Simulation summary

Within DFT (r2SCAN), SrZn₂GaSi (I4mm) is found to have a unit-cell parameter a of 4.270 Å, a lattice constant c of 10.67 Å, a D_calc of 5.398 g/cm3 and an average nearest-neighbor distance of 2.669 Å. Within vdW-DF3-opt2, K2NiF4-type Rb₂MgF₄ (ε_[100] = +3%, uniaxial) (remark: without LO-TO splitting) is found to have a highest phonon wavenumber at q = 0 (without LO–TO splitting) of 443 cm⁻¹. ordered Mg₀.₂₅Zn₀.₇₅Se₀.₅Te₀.₅ (P3m1) ((0001)-plane biaxial strain: -2.4%) was studied in hybrid DFT (HSE06), where its cell volume per atom equals 26.2 Å^3/atom. Within hybrid DFT (HSE06), Mg2GeO4 (Imma) (+1% uniaxial strain along [001]) is found to have a cell volume per atom of 10.3 Å^3/atom. As measured, unstrained Mg2GeO4 (Fd-3m) has a volume of 10.01 Å³/atom (diffraction).